Computed values

compound & symmetry & system & functional & remark & result & experimental value \\
\hline
EuAu & Cmcm & +1.6% biaxial strain in the (001) plane & EV93 & - & net moment 3.7 μB/atom & - \\
Cu$_{3}$AsS$_{4}$ & Pmc2$_{1}$ & - & HSEsol & - & calculated band gap 0.0 eV & Cu3AsS4 (enargite, Pmn21): band gap 1.28 eV \\
In$_{2}$Sc$_{3}$N$_{5}$ & Immm & - & rSCAN & - & hole mass (harmonic mean over directions) 0.553 m_e & - \\
CdPb$_{3}$S$_{4}$ & Amm2 & - & LDA & - & hole mass (harmonic mean over directions) 0.241 m_e & - \\
Sc4AuAg2Cd & R-3m & +2% uniaxial strain along [0001] & GGA-PBEsol & - & density of states within about 0.2 eV of the Fermi level 0.897 states/eV per atom; energy relative to the unstrained cell 3.355 meV/atom; uniaxial stress, positive in tension 2.575 GPa & - \\
WRb$_{2}$ClI$_{2}$Br$_{3}$ & Fmm2 & - & optB86b-vdW & - & density of states within about 0.2 eV of the Fermi level 1.216 states/eV per atom & - \\
Ta2CrGe3C6 & P3m1 & on the lattice of Ta2TiGe3C6 & HSE06 & - & calculated band gap 0.0 eV & - \\
VNbCs$_{2}$S$_{4}$ & P-6m2 & - & SevenNet-0 (machine-learned potential) & - & elastic constant C44 15.42 GPa; Poisson's ratio (Hill average) 0.322; longitudinal speed of sound in a polycrystal 4.155 km/s; transverse speed of sound in a polycrystal 2.128 km/s; elastic Debye temperature 251.3 K & - \\
CaSrSc4O8 & P-31m & - & GGA-PBEsol & - & mean electron mass 0.46 m_e & - \\
Zr$_{3}$Se & Cmcm & +3% uniaxial strain along [010] & r²SCAN & - & lattice constant a 3.679 Å; lattice constant b 10.63 Å; lattice constant c 8.637 Å; density 6.936 g/cm³; mean distance to the nearest neighbour 2.798 Å; shortest distance from Se to its first shell of neighbours 2.758 Å & - \\
post-perovskite MgGeO$_{3}$ & Cmcm & - & DD-PBE0 & - & calculated band gap 5.6 eV & MgGeO3 (Pbca): optical gap 5.68 eV (polycrystal, 295 K, diffuse reflectance) \\
Mn$_{3}$Ge & Pm-3m & spins up-up-down & GGA-PBEsol & - & density 8.190 g/cm³; mean distance to the nearest neighbour 2.559 Å & - \\
In$_{5}$La$_{4}$Se$_{13}$ & Pbam & - & r²SCAN & - & density of states within about 0.4 eV of the Fermi level 0.141 states/eV per atom; shear modulus (Hill average) 23.91 GPa; Young's modulus (Hill average) 63.34 GPa; Poisson's ratio (Hill average) 0.325; longitudinal speed of sound in a polycrystal 3.923 km/s; transverse speed of sound in a polycrystal 1.998 km/s & - \\
Pb7SSe5Te & R3m & - & PET-OMAD-S (machine-learned potential) & without LO-TO splitting & top optical phonon 194 cm-1 & - \\
Ru$_{2}$LaBaO$_{6}$ & P4/mmm & - & PET-OMat-S (machine-learned potential) & - & shear modulus (Hill average) 59.31 GPa; Young's modulus (Hill average) 158.7 GPa; elastic constant C11 255.1 GPa; elastic constant C12 123.7 GPa; elastic constant C13 112.5 GPa; elastic constant C33 258.0 GPa & - \\
KCsSe & P4/nmm & - & AM05 & - & onset of strong absorption (10 per μm) 3.119 eV; reflectance at 589 nm 15.29 %; refractive index at 589 nm 2.284; extinction coefficient at 589 nm 0.007; refractive index at 193 nm 1.020; extinction coefficient at 193 nm 0.864 & - \\